Ta2SiN (P4/mmm) | DFT (PBE) | cell volume per atom 14.0 Å^3/atom
Ag12Sn3Sb (Pmm2, orthorhombic), -1.5% uniaxial strain along [100] | revTPSS | computed band-gap energy 0.00 eV
SnSi3S8 (C2, monoclinic), +1.8% shear strain between [010] and [001] | PW91 | conduction-band effective mass 0.62 mₑ
forsterite (magnesium orthosilicate) (Pnma, orthorhombic), +0.75% uniaxial strain along [100] | rigid-ion Morse (force field) | cell volume per atom 10.6 Å^3/atom [measured: unstrained Mg2SiO4 (Pnma): volume = 10.31 Å³/atom (77 K, diffraction)]
titanium nitride (P63/mmc, hexagonal), -2% uniaxial strain along [11-20] | DFT (PBEsol) | N(E) within ~0.2 eV of E_F 0.577 states/eV per atom | strain-induced change in total energy 5.758 meV per atom | σ_uniaxial (tensile > 0) -9.359 GPa
CoFe (R-3m, rhombohedral) | EAM (force field) | relative energy vs. the C2/m polymorph 37.89 meV per atom
YScN2 (P4/mmm, tetragonal) | r2SCAN meta-GGA | hole effective mass (harmonic mean over directions) 0.361 mₑ
manganese titanate-I | HSE06 hybrid DFT | computed band-gap energy 3.30 eV
AlGa3N4 (Cm), Cm order with 46% unlike pairs | DFT (PBE) (remark: doubtful: it includes the strain energy of another functional's geometry) | ΔE relative to the Cm ordered structure (42% unlike pairs) -2.081 meV per atom
ReSSe (R3m, rhombohedral) | PBE+D3(BJ) | calculated density 9.240 g/cm^3 | mean NN distance 2.435 Å | unit-cell parameter a 3.130 Å | unit-cell edge length c 18.89 Å | ⟨d_NN⟩ (Re site, 6-fold coordination) 2.471 Å
ZrTaNb2N4 (P-6m2), +1.5% uniaxial strain along [0001] | DFT (PBEsol) | computed band-gap energy 0.00 eV
scandium tantalate (Pnc2, orthorhombic), +0.8% uniaxial strain along [001] | DFT (PBEsol) | strain-induced change in total energy 0.383 meV per atom | σ_uniaxial (tensile > 0) 1.377 GPa